## orthorhombic PbHfO₃ (Pbam), Pb-site In (4-fold site), sublattice concentration 1/8
GGA-PBEsol results
cell length a: 5.810 Å
b-axis length: 11.63 Å
c-axis length: 8.151 Å
mean distance between the dopant and its 4 nearest neighbours: 2.295 Å
ΔV/V (per-atom volumes): -1.002 %

## B2 ZrRu (Pm-3m)
GGA-PBE results
cell length a: 3.269 Å
observed: a = 3.253 Å (diffraction)

## ZrTiSn₂Se₈ (P2/m)
PBE+D3(BJ) results
cell length a: 5.918 Å
b-axis length: 3.718 Å
c-axis length: 13.26 Å
calculated density: 5.741 g/cc
mean NN distance: 2.646 Å
interaxial angle β in the conventional cell: 91.22 degrees

## Bi3SbSe2Te4 (Cm), Mn substituting for Bi (site 3 of 3), 1 in 9
PBE+D3(BJ) results
cell length a: 7.357 Å
b-axis length: 4.240 Å
c-axis length: 19.66 Å
mean distance between the dopant and its 6 nearest neighbours: 2.836 Å
ΔV/V (per-atom volumes): -2.487 %

## CuZnSe₂ (R3m)
GGA-PBEsol results
cell length a: 3.892 Å
c-axis length: 19.24 Å
calculated density: 5.661 g/cc
mean NN distance: 2.380 Å
closest atom–atom distance: 2.362 Å

## CsRb₃ (Fm3̄m), Cs-site Sr, sublattice concentration 1/8
GGA-PBEsol results
cell length a: 11.25 Å
mean distance between the dopant and its 8 nearest neighbours: 4.681 Å
ΔV/V (per-atom volumes): -2.250 %

## 4H-ZnS, Zn-site Ga (site 2 of 2), +1.6% biaxial strain in the (0001) plane, 1/16 doping
GGA-PBEsol results
cell length a: 3.847 Å
c-axis length: 12.35 Å
mean distance between the dopant and its 4 nearest neighbours: 2.427 Å
ΔV/V (per-atom volumes): 0.542 %

## herzenbergite (SnS), Sn-site Sb, sublattice concentration 1/16
r²SCAN results
cell length a: 11.56 Å
b-axis length: 3.932 Å
c-axis length: 4.455 Å
mean distance between the dopant and its 3 nearest neighbours: 2.576 Å
ΔV/V (per-atom volumes): -1.143 %

## Hf₄S₇Se (P3m1), S-site P (site 2 of 3), sublattice concentration 1/21
PBE+D3(BJ) results
cell length a: 7.241 Å
c-axis length: 5.745 Å
mean distance between the dopant and its 3 nearest neighbours: 2.530 Å
ΔV/V (per-atom volumes): -1.306 %

## InGaSeTe (Cm)
PBE+D3(BJ) results
cell length a: 17.34 Å
b-axis length: 4.039 Å
c-axis length: 7.051 Å
calculated density: 5.346 g/cc
mean NN distance: 2.596 Å
interaxial angle β in the conventional cell: 100.3 degrees

## GeSi₄C (P3m1)
r²SCAN results
cell length a: 3.626 Å
c-axis length: 9.066 Å

## GeSi₂N₄ (Pm), N-site O (site 2 of 8), sublattice concentration 1/16
GGA-PBEsol results
cell length a: 7.728 Å
b-axis length: 2.977 Å
c-axis length: 7.986 Å
mean distance between the dopant and its 3 nearest neighbours: 1.875 Å
ΔV/V (per-atom volumes): 0.807 %

## body-centered cubic Mo, Pb at a substitutional site, with 3.12% lead
GGA-PBE results
cell length a: 3.177 Å
mean distance between the dopant and its 8 nearest neighbours: 2.848 Å
ΔV/V (per-atom volumes): 1.465 %

## K₄SnTe₄ (P4̄3m)
GGA-PBEsol results
cell length a: 7.120 Å

## Mo₂CuNiAl₈ (P4/mmm), Al-site Sn, sublattice concentration 1/16
GGA-PBEsol results
cell length a: 6.138 Å
c-axis length: 5.539 Å
mean distance between the dopant and its 10 nearest neighbours: 2.879 Å
ΔV/V (per-atom volumes): 1.454 %

## matlockite-type SrFBr, Br-site Te, sublattice concentration 1/8
r²SCAN results
cell length a: 4.209 Å
c-axis length: 7.724 Å
mean distance between the dopant and its 9 nearest neighbours: 3.525 Å
ΔV/V (per-atom volumes): 3.823 %